DFT results

* Co3Ni3Sb2 [No. 99]: DFT (LDA) mean atomic volume 12.0 Å³/atom
* YAgF4 [No. 166]: DFT (PBE) (remark: doubtful) directionally averaged hole effective mass (harmonic mean) 4.385 mₑ
* InCl3, sheet, on the lattice of InBr3: HSE06@PBE ionization potential (IP) 9.26 eV
* Zr7V [P-6m2]: DFT (PBEsol) mean atomic volume 21.5 Å³/atom
* cubic perovskite RbCdCl3, at the lattice parameters of CsCdCl3: PW91 Voigt–Reuss–Hill shear modulus 12.47 GPa, Young's modulus (Voigt–Reuss–Hill average) 32.49 GPa, elastic stiffness constant C11 49.43 GPa, elastic stiffness constant C12 16.43 GPa, elastic stiffness constant C44 10.33 GPa
* BiInSe2Te, sheet: DFT (PBE) (remark: doubtful) electron affinity (EA) 5.04 eV
* ScInGa2O6 [No. 156], at p = 6 GPa: DFT (PBEsol) minimum optical phonon frequency ω_min at the Γ point (imaginary modes negative) 80.30 cm⁻¹, mean high-frequency relative permittivity 4.559, orientationally averaged refractive index in the long-wavelength limit 2.135, optical anisotropy Δn (n_e − n_o) -0.032
* CsNaCoO2 [No. 66]: PBE+U formation energy per atom -1.37 eV per atom
* Ni3Si [Pm-3m]: AM05 theoretical energy band gap 0.00 eV [experiment: band gap = 0 eV (metallic, no gap)]
* RuCoNi2Ge4 [No. 6], (001) in-plane biaxial strain of +3%, no out-of-plane cell relaxation: DFT (PBEsol) DOS within ~0.4 eV of E_F 0.488 states/eV per atom, strain energy E_s 27.29 meV/atom, average in-plane normal stress (+ tensile, − compressive) 10.00 GPa
* rutile-type WO2, (001) in-plane biaxial strain of +2.4%, no out-of-plane cell relaxation: DFT (LDA) strain energy E_s 31.06 meV/atom, average in-plane normal stress (+ tensile, − compressive) 18.25 GPa
* cubic BaTiO3, (001) in-plane biaxial strain of +1.5%, no out-of-plane cell relaxation: optB88-vdW directionally averaged hole effective mass (harmonic mean) 1.161 mₑ, strain energy E_s 7.035 meV/atom, average in-plane normal stress (+ tensile, − compressive) 5.492 GPa
* rock-salt ZrC [No. 225]: DFT (PBE) mean atomic volume 13.1 Å³/atom [experiment: volume = 12.98 Å³/atom (298 K, diffraction)]
* CaSc2SnO6 [No. 148]: DFT (PBE) mean atomic volume 13.5 Å³/atom
* SnGeSi2O8 [No. 35]: SevenNet-0+D3(BJ) (machine-learned potential) (remark: without LO-TO splitting) maximum zone-center phonon frequency (no LO-TO splitting) 871 cm⁻¹
* WTiO4 [Cmmm]: revPBE formation energy per atom -2.28 eV per atom
* LiBiPb2O6 [No. 123]: DFT (r2SCAN) mean atomic volume 14.7 Å³/atom
* NbSnS4, sheet: PW91+SOC vacuum work function 6.06 eV
* YPbPS [P4/mmm], -1.2% biaxial strain in the (001) plane: DFT (r2SCAN) strain energy E_s 4.787 meV/atom, average in-plane normal stress (+ tensile, − compressive) -2.624 GPa
* FeMoPSb [No. 156]: MACE-MPA-0 (machine-learned potential) minimum optical phonon frequency ω_min at the Γ point (imaginary modes negative) 115.5 cm⁻¹
* PbSi5C5Sn [No. 156]: DFT (PBEsol) formation energy per atom 0.19 eV per atom
* MoWSSe3 [P3m1], +3% uniaxial strain along [0001]: LDA (VWN) theoretical min. direct gap 0.979 eV
* ilmenite-type MnGeO3 [R-3], +0.8% biaxial strain in the (0001) plane: DFT (PBEsol) mean atomic volume 10.5 Å³/atom [experiment: unstrained MnGeO3 (Pbca): volume = 12.07 Å³/atom (diffraction)]
* YGa2AlN4 [P-42m]: PET-OMat-S (machine-learned potential) mean atomic volume 13.0 Å³/atom